We ran HSEsol, Reuss's bound, as under hydrostatic pressure on orthorhombic BaZnF₄ (Cmc2₁, orthorhombic) and found that its bulk modulus is 60 GPa.
When smithsonite (ZnCO₃) (R-3c, rhombohedral) is calculated with AM05, Reuss's bound, as under hydrostatic pressure, the bulk modulus is 118 GPa. When it is measured, the bulk modulus is 124 GPa.
When rock-salt EuTe is calculated with rev-vdW-DF2, the bulk modulus is 37 GPa. Measurements on it find a bulk modulus of 40 GPa (high-pressure compression).
When orthorhombic BaV₂O₆·H₂O (P2₁2₁2₁, orthorhombic) is calculated with BLYP, Reuss's bound, as under hydrostatic pressure (remark: it relaxed far from the starting structure), the bulk modulus is 14 GPa.